Measurements on CuFe3N (antiperovskite, Pm-3m) find a saturation magnetisation of 0.504 T (300 K, 80 nm thick polycrystalline film; value depends on thickness).
Task: estimate the DFT-r2SCAN result for antiperovskite CuFe3N.
Answer: max. atomic moment 2.51 Bohr magnetons, saturation magnetization 1.72 T, magnitude of the spin polarisation P at the Fermi energy 74 % and energy of the lowest non-ferromagnetic order relative to the ferromagnetic state 21 meV per magnetic atom

Q: What does r2SCAN+rVV10 give for rhombohedral MnO6V3 (R3, #146)?
A: The max. atomic moment is 3.92 Bohr magnetons, the saturation magnetization is 0.00 T, the magnitude of the spin polarisation P at the Fermi energy is 100 % and the energy of the lowest non-ferromagnetic order relative to the ferromagnetic state is -13 meV per magnetic atom.

In experiments on BCo4Gd (P6/mmm), the saturation moment per atom is 0.567 μB.
Q: What does DFT-r2SCAN give for hexagonal BCo4Gd (P6/mmm, #191)?
A: The max. atomic moment is 7.26 Bohr magnetons, the saturation magnetization is 0.38 T, the magnitude of the spin polarisation P at the Fermi energy is 50 % and the energy of the lowest non-ferromagnetic order relative to the ferromagnetic state is -48 meV per magnetic atom.

In the lab, KFeO2 (Pbca) shows an ordered moment of 3.91 μB (for Fe).
Task: estimate the DFT-r2SCAN result for tetragonal potassium ferrite (I-42d, #122).
Answer: max. atomic moment 3.50 Bohr magnetons, saturation magnetization 0.00 T and energy of the lowest non-ferromagnetic order relative to the ferromagnetic state -441 meV per magnetic atom

Q: What does r2SCAN+U give for tetragonal copper cobaltite (I4_1/amd, #141) (remark: the magnetic order is undecided)?
A: The max. atomic moment is 0.62 Bohr magnetons, the saturation magnetization is 0.00 T and the energy of the lowest non-ferromagnetic order relative to the ferromagnetic state is 0.0 meV per magnetic atom.

Q: What does r2SCAN+rVV10 give for OsOF5 (Pnma) (remark: the magnetic order is undecided)?
A: The max. atomic moment is 0.36 Bohr magnetons, the saturation magnetization is 0.13 T and the energy of the lowest non-ferromagnetic order relative to the ferromagnetic state is 0.0 meV per magnetic atom.

Q: What does DFT-r2SCAN give for orthorhombic ClCs2O7 (Imm2, #44) (remark: the magnetic order is undecided)?
A: The max. atomic moment is 0.30 Bohr magnetons, the saturation magnetization is 0.06 T and the energy of the lowest non-ferromagnetic order relative to the ferromagnetic state is 0.0 meV per magnetic atom.

Task: estimate the DFT-PBE result for cubic F6FeGd (Fm-3m, #225).
Answer: max. atomic moment 6.76 Bohr magnetons and saturation magnetization 0.16 T